DFT results

[r2SCAN+D3(BJ)] Eu2GaAl (R3m) (remark: doubtful: it relaxed to a cell whose proportions differ from the given one's by over 8%; without LO-TO splitting): top zone-centre optical mode = 334 1/cm
[r2SCAN meta-GGA] CdCa₂TeO₆ (R3) (remark: without LO-TO splitting): top zone-centre optical mode = 707 1/cm
[r2SCAN meta-GGA] CuAl2-type In₂Ag, -3% biaxial strain in the (001) plane, other dimensions held (remark: without LO-TO splitting): top zone-centre optical mode = 180 1/cm
[r2SCAN+D3(BJ)-ATM] AgScI4 (I-4), at 3 GPa (remark: without LO-TO splitting): top zone-centre optical mode = 278 1/cm
[DFT (PBEsol)] SnNiF₆ (R3̄), -1% uniaxial strain along [0001] (remark: without LO-TO splitting): top zone-centre optical mode = 577 1/cm
[DFT (PBEsol)] Ba₄H₄ICl₃ (I4mm) (remark: without LO-TO splitting): top zone-centre optical mode = 869 1/cm
[DFT (PBEsol)] CeRbS₂ (R3̄m), +2.4% uniaxial strain along [1-100] (remark: without LO-TO splitting): top zone-centre optical mode = 238 1/cm
[r2SCAN meta-GGA] ordered Mg₀.₄Hg₀.₂Zn₀.₄Se (R3m) (remark: without LO-TO splitting): top zone-centre optical mode = 326 1/cm
[DFT (PBEsol)] PbBi2SnO6 (R3) (remark: without LO-TO splitting): top zone-centre optical mode = 545 1/cm
[r2SCAN meta-GGA] Cd₂Rb₂F₄BrCl (I4mm) (remark: without LO-TO splitting): top zone-centre optical mode = 426 1/cm
[HSE06 hybrid DFT] zinc metaborate (Cccm) (remark: without LO-TO splitting): top zone-centre optical mode = 1273 1/cm
[DFT (PBEsol)] BiCu₃Te₄ (I4/mmm) (remark: without LO-TO splitting): top zone-centre optical mode = 198 1/cm
[PET-OMat-S (machine-learned potential)] chalcopyrite CdSiSb₂ (remark: without LO-TO splitting): top zone-centre optical mode = 316 1/cm
[rVV10] zirconium ditelluride (R3̄m), -1.2% uniaxial strain along [11-20] (remark: without LO-TO splitting): top zone-centre optical mode = 202 1/cm
[PET-OMat-S (machine-learned potential)] CrMn2Ni (P4/mmm), -0.75% uniaxial strain along [100] (remark: without LO-TO splitting): top zone-centre optical mode = 256 1/cm
[DFT (PBEsol)] LaYCu2 (P4/mmm) (remark: without LO-TO splitting): top zone-centre optical mode = 153 1/cm
[MACE-MPA-0 (machine-learned potential)] Al₃CoRu₂Ti₃ (P6̄2m) (remark: without LO-TO splitting): top zone-centre optical mode = 305 1/cm
[r2SCAN meta-GGA] Zn₄Cd₂S₃Se₃ (P3m1), -0.5% biaxial strain in the (10-10) plane (remark: without LO-TO splitting): top zone-centre optical mode = 327 1/cm
[HSE06 hybrid DFT] yttrium diboride (I4/mmm) (remark: without LO-TO splitting): top zone-centre optical mode = 1138 1/cm
[rVV10] GaBr₂I (P1̄) (remark: without LO-TO splitting): top zone-centre optical mode = 290 1/cm
[rVV10] SbS2 (C2/m), +0.5% biaxial strain in the (001) plane (remark: without LO-TO splitting): top zone-centre optical mode = 441 1/cm
[HSE06+D3(BJ)] h-gallium(II) telluride (remark: without LO-TO splitting): top zone-centre optical mode = 297 1/cm [measured: GaTe (P63/mmc): highest zone-centre phonon = 287.3 cm⁻¹ (film, 9 nm, Raman)]
[r2SCAN meta-GGA] ordered Si₀.₅Ge₀.₅ (P6₃mc), +0.5% biaxial strain in the (10-10) plane (remark: without LO-TO splitting): top zone-centre optical mode = 412 1/cm [measured: Si0.5Ge0.5 (diamond-type random alloy, Fd-3m): highest zone-centre phonon = 490 cm⁻¹ (film, 300 K, Raman scattering)]
[r2SCAN meta-GGA] CdLi₂SiSe₄ (I4̄), -1.6% uniaxial strain along [100] (remark: without LO-TO splitting): top zone-centre optical mode = 412 1/cm